Computed values

Measurements on ZnTe (P63mc) find a volume of 27.59 Å³/atom (diffraction). Calculations on hexagonal ZnTe (space group No. 186) with hybrid DFT (HSE06) yield a volume of 29.0 Å³/atom.